Relaxed structures from a DFT study of interstitial Pd in La2O3 (Ia-3)

They can include metastable forms and reference structures, such as a clean host or a free molecule. Learned potentials proposed many of the starting structures, and made any amorphous part.

A periodic cell (La32O48Pd, charge +1, net moment 1 μB), relaxed in DD-RSH-CAM with forces of up to 0.12 eV/Å left:
81
Lattice="0 0 -11.3787 0 11.3787 0 11.3787 0 0" pbc="T T T"
La 2.853 3.195 -11.374
La 0.01 5.684 -11.372
La 5.698 11.366 -11.376
O 9.866 10.008 -10.324
O 4.122 1.472 -10.224
O 7.268 4.242 -10.214
O 1.591 7.15 -10.22
O 10.208 1.628 -9.926
O 1.16 4.111 -9.909
O 4.509 9.787 -9.914
O 7.153 1.184 -9.802
O 4.238 4.553 -9.799
O 6.979 7.379 -9.816
O 1.509 10.255 -9.831
O 9.871 7.019 -9.68
La 5.673 2.847 -8.878
La 0.129 8.566 -8.89
La 8.89 0.091 -8.596
La 3.188 0.021 -8.546
La 8.176 5.596 -8.472
La 2.5 5.667 -8.521
Pd 8.534 8.533 -8.533
La 0.015 2.842 -8.188
La 5.559 8.498 -8.176
O 7.196 10.047 -7.387
O 1.45 1.134 -7.268
O 9.913 4.504 -7.265
O 10.088 9.687 -7.251
O 4.529 1.576 -7.158
O 4.179 6.81 -7.236
O 1.179 7.279 -7.151
O 6.859 4.058 -7.14
O 9.799 1.444 -6.854
O 1.567 4.215 -6.843
O 4.097 9.916 -6.847
O 7.202 7.058 -6.743
La 5.678 0.002 -5.694
La 2.836 2.492 -5.694
La 8.536 3.161 -5.66
La 5.657 5.65 -5.666
La 11.369 5.699 -5.692
La 2.833 8.177 -5.657
La 11.368 11.366 -5.683
La 8.495 8.817 -5.591
O 7.254 1.451 -4.54
O 4.067 4.183 -4.472
O 9.793 7.138 -4.488
O 1.556 9.906 -4.542
O 1.135 1.547 -4.256
O 10.219 4.112 -4.223
O 4.518 7.249 -4.202
O 6.826 9.81 -4.232
O 4.234 1.124 -4.15
O 7.145 4.489 -4.081
O 1.46 6.846 -4.106
O 9.903 10.194 -4.117
La 5.678 2.832 -3.174
La 0.015 8.527 -3.181
La 8.194 0.026 -2.854
La 2.505 11.373 -2.862
La 3.183 5.692 -2.827
La 8.872 5.662 -2.834
La 0.012 2.855 -2.514
La 5.673 8.539 -2.506
O 9.922 1.198 -1.608
O 7.163 6.872 -1.571
O 4.228 10.22 -1.582
O 6.848 1.575 -1.464
O 1.454 4.564 -1.538
O 10.242 7.255 -1.455
O 1.171 9.816 -1.485
O 4.554 4.14 -1.432
O 1.622 1.503 -1.216
O 7.276 9.928 -1.2
O 9.813 4.237 -1.148
O 4.132 7.159 -1.146
La 8.572 8.248 -0.097
La 0.031 0.038 -0.023
La 8.532 2.526 -0.028
La 5.699 5.7 -0.004
La 2.857 8.888 -0.03

A periodic cell (La32O48Pd), relaxed in DD-RSH-CAM:
81
Lattice="0 0 -11.3787 0 11.3787 0 11.3787 0 0" pbc="T T T"
La 2.822 3.168 -11.369
O 4.156 1.474 -10.241
O 7.252 4.227 -10.22
O 1.563 7.113 -10.226
O 9.733 9.895 -10.241
O 1.371 10.044 -9.962
O 10.162 1.61 -9.937
O 1.148 4.113 -9.912
O 6.83 7.258 -9.917
O 4.534 9.802 -9.912
O 7.138 1.161 -9.807
O 4.216 4.521 -9.8
O 9.882 6.815 -9.814
La 5.706 2.863 -8.888
La 11.326 8.457 -8.874
La 3.425 -0.001 -8.536
La 8.866 0.001 -8.534
La 2.499 5.689 -8.535
La 8.168 5.69 -8.535
Pd 0.756 11.376 -8.531
La 11.325 2.921 -8.197
La 5.706 8.516 -8.182
O 9.883 4.565 -7.256
O 4.216 6.858 -7.27
O 7.14 10.218 -7.263
O 4.531 1.577 -7.159
O 6.828 4.121 -7.154
O 1.147 7.266 -7.157
O 1.369 1.336 -7.106
O 10.162 9.771 -7.134
O 7.252 7.153 -6.851
O 9.733 1.486 -6.829
O 1.564 4.265 -6.844
O 4.158 9.905 -6.828
La 5.707 0.004 -5.663
La 2.816 2.527 -5.661
La 8.508 3.193 -5.683
La 5.665 5.695 -5.682
La 11.368 5.7 -5.68
La 2.821 8.212 -5.702
La 8.52 8.866 -5.686
La 11.319 0.022 -5.618
O 7.257 1.471 -4.51
O 4.093 4.238 -4.518
O 9.782 7.15 -4.522
O 1.556 9.929 -4.535
O 1.155 1.588 -4.178
O 10.202 4.111 -4.225
O 4.502 7.278 -4.233
O 6.836 9.805 -4.223
O 4.22 1.174 -4.106
O 7.127 4.536 -4.102
O 1.452 6.86 -4.11
O 9.891 10.211 -4.084
La 5.672 2.852 -3.175
La 11.364 8.528 -3.185
La 2.495 0.001 -2.845
La 8.179 -0.001 -2.844
La 3.165 5.69 -2.846
La 8.856 5.69 -2.846
La 11.365 2.852 -2.505
La 5.673 8.526 -2.518
O 9.891 1.168 -1.607
O 1.452 4.52 -1.582
O 7.127 6.844 -1.587
O 4.219 10.204 -1.585
O 6.837 1.576 -1.47
O 4.503 4.103 -1.459
O 10.202 7.267 -1.466
O 1.156 9.791 -1.512
O 1.556 1.451 -1.154
O 9.78 4.229 -1.17
O 4.093 7.142 -1.174
O 7.256 9.908 -1.181
La 11.319 11.358 -0.072
La 8.52 2.513 -0.003
La 5.663 5.684 -0.008
La 11.368 5.678 -0.011
La 8.511 8.188 -0.009
La 2.816 8.852 -0.029
La 5.707 11.377 -0.03

A periodic cell (La32O48Pd, charge -1, net moment 1 μB), relaxed in DD-RSH-CAM:
81
Lattice="0 0 -11.3787 0 11.3787 0 11.3787 0 0" pbc="T T T"
La 2.796 3.135 -11.337
O 4.228 1.498 -10.29
O 7.241 4.242 -10.221
O 1.572 7.12 -10.226
O 9.72 9.912 -10.223
O 10.054 1.663 -9.951
O 1.315 10.016 -9.988
O 1.13 4.152 -9.918
O 6.835 7.261 -9.918
O 4.552 9.79 -9.918
O 7.117 1.156 -9.806
O 4.207 4.524 -9.799
O 9.875 6.814 -9.815
La 5.713 2.88 -8.899
La 11.329 8.498 -8.83
Pd 0.962 0 -8.535
La 3.535 0.001 -8.534
La 8.849 0 -8.534
La 2.486 5.687 -8.535
La 8.178 5.691 -8.535
La 11.33 2.882 -8.24
La 5.715 8.498 -8.169
O 9.873 4.564 -7.255
O 4.205 6.855 -7.273
O 7.117 10.224 -7.263
O 4.552 1.588 -7.15
O 6.836 4.117 -7.152
O 1.132 7.228 -7.153
O 1.314 1.364 -7.082
O 10.055 9.717 -7.119
O 9.72 1.468 -6.847
O 1.57 4.258 -6.842
O 7.24 7.136 -6.847
O 4.228 9.88 -6.781
La 2.804 2.523 -5.666
La 8.522 3.187 -5.688
La 5.646 5.687 -5.684
La 11.368 5.688 -5.685
La 2.797 8.245 -5.731
La 8.504 8.845 -5.67
La 11.339 11.349 -5.676
La 5.722 11.375 -5.635
O 7.273 1.476 -4.501
O 4.081 4.235 -4.514
O 9.777 7.134 -4.512
O 1.558 9.915 -4.497
O 1.168 1.587 -4.187
O 10.196 4.107 -4.226
O 4.509 7.276 -4.234
O 6.833 9.811 -4.202
O 4.22 1.184 -4.102
O 7.121 4.539 -4.104
O 1.451 6.856 -4.11
O 9.888 10.18 -4.08
La 5.67 2.855 -3.173
La 11.368 8.531 -3.175
La 2.486 0 -2.847
La 8.206 0 -2.846
La 3.157 5.691 -2.844
La 8.851 5.689 -2.844
La 11.365 2.849 -2.515
La 5.665 8.527 -2.518
O 9.888 1.198 -1.611
O 1.451 4.522 -1.582
O 7.12 6.844 -1.588
O 4.219 10.198 -1.587
O 6.832 1.567 -1.489
O 4.508 4.103 -1.458
O 10.195 7.274 -1.466
O 1.167 9.794 -1.504
O 1.558 1.465 -1.196
O 9.778 4.245 -1.176
O 4.082 7.144 -1.176
O 7.275 9.902 -1.19
La 5.723 0.002 -0.055
La 11.34 0.032 -0.014
La 8.504 2.534 -0.023
La 5.649 5.691 -0.009
La 11.369 5.693 -0.007
La 8.522 8.191 -0.001
La 2.803 8.856 -0.027

A periodic cell (La32O48Pd, charge -2), relaxed in DD-RSH-CAM:
81
Lattice="0 0 -11.3787 0 11.3787 0 11.3787 0 0" pbc="T T T"
La 8.512 2.507 -11.361
La 5.653 5.654 -11.347
La 8.541 8.143 -11.35
O 1.555 7.13 -10.261
O 4.091 1.476 -10.207
O 7.235 4.172 -10.166
O 9.771 9.89 -10.213
O 10.185 1.533 -9.926
O 1.12 4.073 -9.943
O 6.813 7.255 -9.915
O 4.509 9.79 -9.946
O 7.12 1.158 -9.75
O 4.182 4.468 -9.764
O 9.89 6.83 -9.829
O 1.442 10.21 -9.84
La 11.337 8.528 -8.917
La 5.659 2.823 -8.829
La 3.127 0.023 -8.584
La 2.46 5.645 -8.577
La 8.174 5.657 -8.553
La 8.81 11.311 -8.508
La 11.322 2.803 -8.227
La 5.644 8.515 -8.231
O 1.408 1.155 -7.284
O 9.859 4.447 -7.313
O 4.145 6.911 -7.255
O 1.004 7.138 -7.279
O 10.213 9.79 -7.194
O 7.065 10.17 -7.226
O 4.464 1.577 -7.141
O 6.808 4.154 -7.113
O 7.253 7.136 -7.02
O 4 9.938 -6.981
O 9.705 1.43 -6.897
O 1.559 4.17 -6.913
La 2.596 8.351 -6.022
La 2.799 2.512 -5.704
La 8.456 3.126 -5.705
La 11.347 5.614 -5.708
La 11.25 11.366 -5.694
La 5.83 5.788 -5.603
La 5.577 11.287 -5.623
La 8.357 8.715 -5.546
O 1.395 9.927 -4.669
O 7.189 1.436 -4.555
O 9.901 7.136 -4.609
O 4.074 4.314 -4.478
O 10.127 4.054 -4.258
O 1.109 1.605 -4.243
O 1.371 6.683 -4.159
O 7.06 7.161 -4.172
O 6.868 9.969 -4.151
O 4.142 1.194 -4.127
O 7.114 4.339 -4.106
O 9.855 10.178 -4.079
Pd 3.548 8.451 -3.507
La 5.63 2.815 -3.184
La 0.001 8.475 -3.241
La 8.707 5.778 -2.994
La 8.188 0.045 -2.861
La 2.468 11.348 -2.886
La 3.075 5.629 -2.799
La 11.307 2.852 -2.518
La 6.042 8.438 -2.531
O 9.903 1.18 -1.581
O 1.421 4.509 -1.588
O 6.842 1.601 -1.454
O 10.194 7.27 -1.502
O 1.113 9.8 -1.505
O 4.457 4.06 -1.449
O 7.231 6.698 -1.366
O 4.122 10.42 -1.443
O 1.531 1.456 -1.165
O 9.778 4.189 -1.131
O 4.143 7.078 -1.083
O 7.328 9.925 -1.137
La 2.868 8.87 -0.078
La 2.808 3.136 -0.004
La 11.318 5.672 -0.045
La 5.662 11.373 -0.008
La 11.344 11.351 -0.034

A periodic cell (La32O48Pd, charge -3, net moment 1 μB), relaxed in DD-RSH-CAM:
81
Lattice="0 0 -11.3787 0 11.3787 0 11.3787 0 0" pbc="T T T"
La 8.506 2.513 -11.371
La 2.804 3.123 -11.372
La 5.654 11.374 -11.369
La 5.658 5.65 -11.339
La 8.554 8.143 -11.329
O 1.561 7.148 -10.263
O 4.08 1.47 -10.202
O 7.237 4.169 -10.157
O 9.778 9.904 -10.21
O 10.172 1.552 -9.937
O 1.117 4.085 -9.947
O 6.824 7.248 -9.912
O 4.504 9.771 -9.941
O 1.446 10.251 -9.946
O 4.181 4.463 -9.762
O 9.891 6.813 -9.82
O 7.11 1.169 -9.743
La 0.007 8.593 -8.876
La 5.636 2.809 -8.819
La 2.453 5.652 -8.577
La 8.181 5.658 -8.545
La 3.075 11.34 -8.541
La 8.793 11.31 -8.505
La 11.321 2.809 -8.231
La 5.651 8.52 -8.229
O 1.42 1.233 -7.304
O 9.852 4.438 -7.301
O 4.136 6.916 -7.283
O 0.979 7.09 -7.287
O 10.084 9.748 -7.192
O 7.058 10.183 -7.225
O 4.462 1.569 -7.127
O 6.809 4.139 -7.104
O 7.247 7.127 -7.014
O 4.083 9.933 -6.968
O 9.723 1.414 -6.91
O 1.56 4.185 -6.908
La 2.568 8.376 -6.086
La 11.338 11.276 -5.791
La 2.798 2.525 -5.708
La 8.47 3.108 -5.699
La 11.348 5.615 -5.702
La 5.832 5.788 -5.596
La 8.367 8.725 -5.556
La 5.569 11.273 -5.615
O 9.893 7.13 -4.606
O 1.406 9.93 -4.565
O 7.198 1.435 -4.546
O 4.08 4.325 -4.471
O 1.129 1.606 -4.262
O 10.122 4.051 -4.254
O 7.05 7.152 -4.159
O 4.149 1.207 -4.121
O 7.119 4.334 -4.106
O 1.359 6.666 -4.132
O 6.873 9.964 -4.141
O 9.858 10.158 -4.096
Pd 3.548 8.446 -3.576
La 5.635 2.813 -3.179
La 0.004 8.479 -3.235
La 8.703 5.778 -2.992
La 8.205 0.039 -2.873
La 2.468 11.344 -2.891
La 3.082 5.641 -2.791
La 11.313 2.85 -2.533
La 6.037 8.437 -2.524
O 9.896 1.197 -1.601
O 1.426 4.512 -1.587
O 6.838 1.599 -1.453
O 10.187 7.274 -1.49
O 1.099 9.804 -1.512
O 4.458 4.052 -1.44
O 7.236 6.695 -1.356
O 4.123 10.454 -1.418
O 1.521 1.472 -1.177
O 9.779 4.195 -1.13
O 4.157 7.071 -1.072
O 7.337 9.925 -1.13
La 2.864 8.884 -0.095
La 11.317 5.686 -0.037
La 11.34 11.36 -0.048

A periodic cell (La32O48Pd, charge -4), relaxed in DD-RSH-CAM:
81
Lattice="0 0 -11.3787 0 11.3787 0 11.3787 0 0" pbc="T T T"
La 8.508 2.53 -11.377
La 2.804 3.12 -11.376
La 5.636 11.357 -11.364
La 5.665 5.642 -11.331
La 8.551 8.145 -11.324
O 4.074 1.46 -10.195
O 1.591 7.163 -10.181
O 9.765 9.914 -10.197
O 7.249 4.163 -10.145
O 1.138 4.095 -9.961
O 1.435 10.245 -9.953
O 10.154 1.569 -9.932
O 6.834 7.239 -9.899
O 4.52 9.761 -9.935
O 4.19 4.451 -9.751
O 9.909 6.833 -9.836
O 7.105 1.164 -9.74
La 0.011 8.592 -8.87
La 5.637 2.798 -8.813
La 2.457 5.646 -8.573
La 8.198 5.661 -8.553
La 3.073 11.312 -8.548
La 8.784 11.31 -8.497
La 11.324 2.808 -8.246
La 5.648 8.516 -8.225
O 1.419 1.229 -7.317
O 9.846 4.422 -7.318
O 4.147 6.903 -7.272
O 0.962 7.08 -7.29
O 10.075 9.743 -7.182
O 7.053 10.184 -7.215
O 4.463 1.561 -7.123
O 6.81 4.135 -7.105
O 7.268 7.122 -7.009
O 4.078 9.922 -6.967
O 9.722 1.41 -6.91
O 1.551 4.171 -6.918
La 2.559 8.345 -6.07
La 11.331 11.26 -5.778
La 2.801 2.531 -5.71
La 8.463 3.098 -5.701
La 11.337 5.606 -5.721
La 5.829 5.784 -5.592
La 5.555 11.253 -5.598
La 8.384 8.725 -5.532
O 9.912 7.123 -4.589
O 1.407 9.919 -4.563
O 7.189 1.431 -4.547
O 4.084 4.335 -4.486
O 1.125 1.603 -4.271
O 10.114 4.04 -4.266
O 1.412 6.653 -4.271
O 7.055 7.146 -4.151
O 4.143 1.217 -4.12
O 7.116 4.329 -4.108
O 6.878 9.96 -4.134
O 9.854 10.182 -4.099
Pd 3.559 8.507 -3.566
La 5.617 2.83 -3.18
La 0.085 8.414 -3.187
La 8.708 5.777 -2.983
La 8.204 0.036 -2.871
La 2.447 11.357 -2.886
La 3.038 5.708 -2.746
La 11.305 2.848 -2.536
La 6.039 8.418 -2.508
O 9.88 1.208 -1.591
O 1.437 4.444 -1.615
O 10.109 7.294 -1.507
O 1.043 9.899 -1.523
O 6.83 1.613 -1.45
O 4.456 4.066 -1.432
O 4.094 10.467 -1.412
O 7.238 6.672 -1.347
O 1.512 1.479 -1.168
O 9.793 4.212 -1.153
O 4.257 7.101 -1.057
O 7.325 9.928 -1.124
La 2.801 8.834 -0.165
La 0.019 5.764 -0.113
La 11.33 11.37 -0.042

A periodic cell (La32O48Pd), relaxed in HSE06:
81
Lattice="0 0 -11.3787 0 11.3787 0 11.3787 0 0" pbc="T T T"
La 8.559 2.53 -11.366
O 4.124 1.463 -10.223
O 7.224 4.217 -10.245
O 1.651 7.177 -10.246
O 9.811 9.954 -10.229
O 10.004 7.02 -9.959
O 10.234 1.577 -9.913
O 1.21 4.078 -9.939
O 6.841 7.272 -9.914
O 4.553 9.808 -9.918
O 7.163 1.167 -9.797
O 4.238 4.531 -9.804
O 1.498 10.259 -9.813
La 5.672 2.827 -8.883
La 0.055 8.614 -8.868
La 3.209 0 -8.535
La 8.873 0 -8.535
La 2.512 5.688 -8.534
La 7.964 5.69 -8.535
Pd 10.635 5.692 -8.531
La 0.055 2.765 -8.203
La 5.672 8.551 -8.187
O 1.498 1.119 -7.257
O 4.236 6.847 -7.266
O 7.163 10.21 -7.273
O 4.554 1.569 -7.153
O 6.843 4.106 -7.157
O 10.234 9.803 -7.157
O 10.005 4.358 -7.108
O 1.209 7.298 -7.132
O 9.81 1.425 -6.841
O 1.652 4.199 -6.825
O 7.223 7.162 -6.825
O 4.123 9.914 -6.848
La 2.872 2.497 -5.681
La 8.56 3.156 -5.662
La 5.671 5.684 -5.663
La 2.858 8.206 -5.685
La 8.56 8.847 -5.704
La 0.009 11.369 -5.678
La 5.715 11.371 -5.683
La 0.064 5.662 -5.612
O 7.288 1.452 -4.52
O 4.119 4.216 -4.511
O 9.822 7.137 -4.537
O 1.6 9.918 -4.525
O 1.174 1.581 -4.224
O 10.222 4.095 -4.177
O 4.545 7.268 -4.224
O 6.877 9.787 -4.235
O 4.254 1.149 -4.098
O 7.158 4.517 -4.103
O 1.49 6.857 -4.078
O 9.925 10.21 -4.108
La 5.707 2.836 -3.169
La 0.013 8.542 -3.181
La 2.527 0 -2.846
La 8.219 -0.001 -2.846
La 3.199 5.689 -2.845
La 8.876 5.689 -2.845
La 0.012 2.836 -2.509
La 5.707 8.543 -2.524
O 9.925 1.167 -1.584
O 1.489 4.522 -1.613
O 7.158 6.863 -1.588
O 4.253 10.229 -1.592
O 6.876 1.591 -1.458
O 4.544 4.11 -1.468
O 10.221 7.283 -1.512
O 1.174 9.798 -1.468
O 1.602 1.46 -1.167
O 9.821 4.24 -1.153
O 4.119 7.162 -1.18
O 7.288 9.926 -1.172
La 0.063 5.715 -0.078
La 0.01 0.011 -0.013
La 5.716 0.007 -0.008
La 2.859 3.172 -0.004
La 5.671 5.693 -0.029
La 8.56 8.222 -0.028
La 2.87 8.88 -0.011

A periodic cell (La32O48Pd, charge +1, net moment 1 μB), relaxed in DD-RSH-CAM:
81
Lattice="0 0 -11.3787 0 11.3787 0 11.3787 0 0" pbc="T T T"
La 11.37 0.008 -11.37
La 8.523 2.492 -11.375
La 5.682 5.697 -11.374
O 1.51 7.058 -10.322
O 4.11 1.444 -10.212
O 7.262 4.217 -10.222
O 9.79 9.918 -10.22
O 10.217 1.581 -9.906
O 1.17 4.059 -9.926
O 6.868 7.282 -9.916
O 7.139 1.137 -9.796
O 4.223 4.506 -9.803
O 9.869 6.812 -9.834
O 4.397 9.689 -9.818
O 1.509 10.049 -9.681
La 5.702 2.846 -8.882
La 11.25 8.497 -8.89
La 2.488 5.598 -8.598
La 8.878 0.019 -8.522
La 3.202 0.093 -8.468
La 8.191 5.673 -8.544
Pd 2.845 8.535 -8.533
La 11.367 2.846 -8.185
La 5.819 8.573 -8.177
O 4.181 7.021 -7.386
O 1.467 1.186 -7.264
O 9.929 4.555 -7.27
O 6.852 4.111 -7.161
O 1.293 7.381 -7.249
O 10.201 9.789 -7.151
O 7.2 10.259 -7.233
O 4.52 1.632 -7.14
O 1.58 4.247 -6.854
O 9.807 1.474 -6.845
O 7.279 7.153 -6.846
O 4.18 10.012 -6.744
La 5.719 0.041 -5.663
La 2.843 2.53 -5.66
La 8.546 3.2 -5.691
La 0.011 5.703 -5.685
La 5.699 5.684 -5.697
La 8.547 8.888 -5.659
La 0.008 11.373 -5.693
La 2.886 8.257 -5.588
O 7.312 1.506 -4.472
O 4.122 4.24 -4.535
O 9.827 7.164 -4.539
O 1.582 9.93 -4.492
O 10.247 4.145 -4.256
O 1.161 1.576 -4.223
O 7.144 4.567 -4.152
O 4.553 7.253 -4.236
O 6.864 9.82 -4.204
O 4.235 1.204 -4.079
O 1.476 6.876 -4.121
O 9.92 10.22 -4.106
La 5.704 2.86 -3.172
La 11.368 8.541 -3.175
La 8.871 5.696 -2.864
La 2.509 0.023 -2.839
La 3.181 5.669 -2.849
La 8.198 11.375 -2.824
La 11.365 2.832 -2.516
La 5.701 8.529 -2.514
O 1.456 4.488 -1.609
O 7.149 6.85 -1.582
O 4.214 10.195 -1.567
O 9.925 1.125 -1.536
O 4.529 4.116 -1.465
O 10.205 7.25 -1.484
O 1.138 9.817 -1.453
O 6.822 1.547 -1.432
O 1.568 1.451 -1.152
O 9.757 4.186 -1.217
O 4.109 7.14 -1.196
O 7.242 9.906 -1.149
La 2.804 8.813 -0.1
La 2.847 3.161 -0.028
La 11.35 5.65 -0.025
La 8.523 8.182 -0.03
La 5.679 11.368 -0.003

A periodic cell (La32O48Pd, charge +3, atomic moments summing to 0.9 μB), relaxed in r2SCAN:
81
Lattice="0 0 -11.3787 0 11.3787 0 11.3787 0 0" pbc="T T T"
La 5.692 0.001 -11.375
O 7.241 4.259 -10.274
O 4.107 1.475 -10.224
O 1.618 7.139 -10.192
O 10.177 1.553 -9.901
O 1.188 4.08 -9.911
O 4.479 9.79 -9.935
O 9.507 9.769 -9.921
O 7.12 1.218 -9.779
O 4.235 4.56 -9.823
O 7.165 7.574 -9.798
O 1.421 10.251 -9.814
O 9.958 6.925 -9.739
La 5.648 2.87 -8.866
La 0.173 8.501 -8.837
La 3.145 0.04 -8.552
La 8.299 5.511 -8.588
La 8.767 0.179 -8.479
La 2.542 5.651 -8.514
Pd 8.533 8.535 -8.533
La 0.039 2.82 -8.2
La 5.514 8.568 -8.231
O 9.946 4.472 -7.287
O 4.267 6.819 -7.253
O 9.902 9.496 -7.269
O 7.108 10.144 -7.328
O 1.452 1.131 -7.243
O 4.499 1.611 -7.156
O 6.889 4.137 -7.165
O 1.208 7.28 -7.133
O 7.559 7.3 -7.146
O 4.069 9.93 -6.875
O 9.824 1.431 -6.792
O 1.58 4.215 -6.843
La 5.64 0.028 -5.683
La 2.831 2.519 -5.68
La 8.549 3.166 -5.666
La 5.678 5.642 -5.668
La 11.373 5.69 -5.692
La 2.863 8.198 -5.658
La 0.033 0.009 -5.64
La 8.477 8.823 -5.48
O 7.243 1.474 -4.556
O 4.145 4.25 -4.569
O 9.77 7.123 -4.485
O 1.592 9.909 -4.519
O 1.116 1.531 -4.233
O 10.221 4.102 -4.217
O 4.574 7.257 -4.238
O 6.777 9.845 -4.21
O 4.212 1.165 -4.112
O 7.157 4.53 -4.115
O 1.477 6.844 -4.117
O 9.914 10.195 -4.123
La 5.691 2.844 -3.177
La 0.03 8.512 -3.174
La 8.191 0.048 -2.859
La 3.174 5.698 -2.856
La 8.875 5.642 -2.831
La 2.513 11.373 -2.833
La 11.374 2.847 -2.511
La 5.656 8.559 -2.515
O 9.909 1.161 -1.573
O 1.475 4.526 -1.577
O 7.152 6.874 -1.566
O 4.21 10.227 -1.572
O 6.845 1.589 -1.472
O 4.57 4.16 -1.455
O 10.289 7.223 -1.48
O 1.113 9.813 -1.451
O 4.095 7.161 -1.169
O 7.296 9.946 -1.204
O 1.542 1.441 -1.119
O 9.822 4.216 -1.132
La 8.59 8.245 -0.21
La 0.009 0.049 -0.02
La 8.517 2.524 -0.022
La 2.856 3.172 -0.007
La 0.046 5.662 -0.006
La 5.653 5.682 -0.047
La 2.824 8.872 -0.031

A periodic cell (La32O48Pd, charge +1, atomic moments summing to 1 μB), relaxed in r2SCAN:
81
Lattice="0 0 -11.3787 0 11.3787 0 11.3787 0 0" pbc="T T T"
La 0.009 0.01 -11.357
La 8.522 2.494 -11.375
La 5.685 5.698 -11.375
La 5.673 11.355 -11.372
O 1.494 7.048 -10.347
O 4.099 1.44 -10.213
O 7.27 4.217 -10.226
O 9.791 9.916 -10.226
O 10.222 1.589 -9.905
O 1.166 4.049 -9.932
O 6.86 7.291 -9.917
O 7.136 1.127 -9.789
O 4.229 4.509 -9.801
O 9.864 6.802 -9.833
O 4.396 9.694 -9.823
O 1.506 10.056 -9.682
La 5.7 2.842 -8.876
La 11.246 8.487 -8.885
La 2.498 5.601 -8.61
La 8.874 0.017 -8.524
La 3.191 0.092 -8.456
La 8.194 5.675 -8.543
Pd 2.845 8.536 -8.533
La 11.369 2.85 -8.191
La 5.822 8.583 -8.182
O 4.183 7.014 -7.384
O 1.461 1.183 -7.265
O 9.933 4.565 -7.277
O 6.849 4.102 -7.161
O 1.293 7.377 -7.243
O 7.205 10.268 -7.234
O 4.524 1.643 -7.136
O 10.208 9.78 -7.15
O 1.591 4.253 -6.853
O 9.798 1.475 -6.841
O 7.277 7.154 -6.841
O 4.196 10.022 -6.719
La 5.735 0.059 -5.659
La 2.843 2.543 -5.658
La 8.55 3.197 -5.69
La 0.017 5.716 -5.695
La 5.682 5.681 -5.711
La 8.544 8.878 -5.659
La 0.005 11.373 -5.691
La 2.894 8.281 -5.585
O 7.33 1.512 -4.466
O 4.115 4.242 -4.534
O 9.822 7.165 -4.544
O 1.584 9.937 -4.494
O 10.259 4.145 -4.263
O 1.16 1.579 -4.225
O 7.138 4.578 -4.155
O 4.558 7.254 -4.237
O 6.864 9.818 -4.203
O 4.243 1.207 -4.067
O 1.475 6.878 -4.118
O 9.92 10.224 -4.099
La 5.712 2.867 -3.155
La 11.369 8.543 -3.161
La 3.165 5.67 -2.851
La 8.858 5.696 -2.872
La 2.525 0.021 -2.838
La 8.21 11.373 -2.816
La 11.359 2.825 -2.532
La 5.699 8.528 -2.527
O 1.448 4.485 -1.62
O 7.148 6.847 -1.589
O 4.215 10.192 -1.57
O 9.932 1.114 -1.533
O 4.531 4.112 -1.464
O 10.205 7.252 -1.486
O 1.133 9.816 -1.451
O 6.811 1.546 -1.424
O 1.576 1.449 -1.154
O 9.739 4.18 -1.223
O 4.106 7.133 -1.195
O 7.246 9.905 -1.144
La 2.797 8.789 -0.102
La 2.848 3.149 -0.029
La 11.334 5.633 -0.03
La 8.525 8.192 -0.03

A periodic cell (La32O48Pd, charge -1, atomic moments summing to 0.4 μB), relaxed in r2SCAN:
81
Lattice="0 0 -11.3787 0 11.3787 0 11.3787 0 0" pbc="T T T"
La 5.684 5.644 -11.351
La 8.559 8.183 -11.356
La 2.818 8.888 -11.359
La 5.695 0.045 -11.348
O 4.117 1.484 -10.239
O 7.262 4.207 -10.24
O 1.577 7.152 -10.24
O 9.803 9.918 -10.239
O 10.231 1.593 -9.947
O 1.147 4.099 -9.949
O 6.839 7.268 -9.949
O 4.537 9.801 -9.949
O 7.166 1.187 -9.79
O 4.213 4.506 -9.791
O 9.933 6.844 -9.821
O 1.445 10.224 -9.821
La 5.688 2.846 -8.856
La -0.001 8.534 -8.883
La 3.148 0.022 -8.566
La 8.869 0.002 -8.551
La 2.509 5.688 -8.55
La 8.23 5.669 -8.565
La 0.002 2.846 -8.226
La 5.69 8.536 -8.221
O 1.443 1.173 -7.294
O 9.935 4.518 -7.295
O 4.22 6.84 -7.347
O 7.158 10.231 -7.346
O 4.494 1.617 -7.179
O 6.885 4.072 -7.179
O 1.123 7.259 -7.191
O 10.258 9.812 -7.191
O 7.353 7.121 -7
O 4.025 9.949 -7
O 9.79 1.464 -6.871
O 1.589 4.227 -6.87
La 5.667 0.027 -5.733
La 11.375 0.011 -5.699
La 2.839 2.526 -5.702
La 8.541 3.164 -5.7
La 0.003 5.681 -5.701
La 5.711 5.664 -5.734
La 2.801 8.245 -5.737
La 8.578 8.824 -5.74
Pd 5.689 8.535 -4.777
O 9.834 7.151 -4.561
O 1.542 9.918 -4.563
O 7.28 1.507 -4.526
O 4.097 4.184 -4.525
O 4.332 7.083 -4.343
O 7.047 9.987 -4.343
O 1.164 1.587 -4.238
O 10.216 4.105 -4.239
O 4.229 1.187 -4.127
O 7.149 4.504 -4.129
O 1.427 6.839 -4.113
O 9.949 10.231 -4.113
La 5.689 2.845 -3.187
La 11.376 8.535 -3.191
La 8.227 0.031 -2.88
La 3.15 5.661 -2.88
La 8.815 5.728 -2.893
La 2.561 11.339 -2.893
La 11.377 2.845 -2.54
La 5.689 8.536 -2.193
O 9.928 1.175 -1.607
O 1.449 4.515 -1.608
O 6.869 1.596 -1.462
O 4.509 4.095 -1.464
O 7.177 6.783 -1.482
O 10.211 7.278 -1.479
O 1.164 9.79 -1.48
O 4.202 10.288 -1.482
O 1.597 1.451 -1.183
O 9.783 4.241 -1.181
O 4.084 7.144 -1.138
O 7.294 9.926 -1.137
La 0.002 0.007 -0.038
La 8.545 2.531 -0.019
La 2.833 3.16 -0.019
La 0 5.685 -0.039
